optB86b-vdW predicts that monoclinic Mg₂SbAs₃ in C2 has a volume of 25.5 Å³ per atom.

DFT (PBEsol) gives half-Heusler LiCaP a lowest optical phonon at the zone centre (negative if imaginary) of 271.7 cm⁻¹, a mean electronic relative permittivity of 6.291, a long-wavelength refractive index (mean over directions) of 2.508 and a birefringence (extraordinary less ordinary index) of 0.000.

HSE06 hybrid DFT predicts that orthorhombic Y₂O₃ in Pbcn has a calculated smallest direct gap of 5.962 eV. As measured, Y2O3 (Ia-3) has a band gap of 5.6 eV (approximate value).

optB88-vdW predicts that tetragonal RbKSr₂Sb₂ in P4mm has a calculated band gap of 1.19 eV.

HSE06 hybrid DFT gives CuIn3As2Se2 in P-4m2 a calculated band gap of 0.45 eV.

PET-OMAD-S (machine-learned potential) gives trigonal In₆N₄PAs in P3m1 a bulk modulus of 93 GPa.

mBJ gives orthorhombic LaSbO₄ in Cmmm a mean electron mass of 0.51 electron masses.

CAM-B3LYP predicts that cubic Ba₃GeO in Pm3̄m has a calculated band gap of 1.95 eV. As measured, Ba3GeO (Pnma) has an optical gap of 0.58 eV (at an unstated temperature, by diffuse reflectance, on a polycrystal).

PBEsol+U predicts that triclinic Li₂CdGeSe₂S₂ in P1 has a hole mass (harmonic mean over directions) of 0.597 m_e.

PET-OMAD-S (machine-learned potential) predicts that orthorhombic CsYCdSe₃ in Cmcm has a volume of 30.5 Å³ per atom. Experiment gives it a volume of 30.91 Å³/atom (153 K, diffraction).

MACE-MPA-0 (machine-learned potential) gives tetragonal Mg₃TiRh₄ in P4/mmm an energy of formation of -0.67 eV per atom.

DFT (PBEsol) gives tetragonal La₃CuN in P4/mmm a lowest optical phonon at the zone centre (negative if imaginary) of 71.03 cm⁻¹, a resistivity from phonons at 300 K (in the basal plane) of 35.60 μΩ cm, a resistivity from phonons at 300 K (along c) of 71.16 μΩ cm, an electron-phonon coupling constant λ of 0.808 and an electrons' mean free path at 300 K of 2.970 nm.

EAM (force field) predicts that rhombohedral TiTa₄ in R3̄m (ε_biax = -1.2% in the (0001) plane) has a volume of 17.7 Å³ per atom.

r2SCAN meta-GGA predicts that BaMgB2O5 in C2 (-0.5% biaxial strain in the (100) plane) (remark: without LO-TO splitting) has a top optical phonon of 1380 cm⁻¹.

MS2 predicts that tetragonal SrMg₂ZnGa in I4mm has an energy of formation of -0.22 eV per atom.

PET-MAD-S 1.6 (machine-learned potential) gives cubic HgSn in Pm3̄m (remark: without LO-TO splitting) a top optical phonon of 72 cm⁻¹.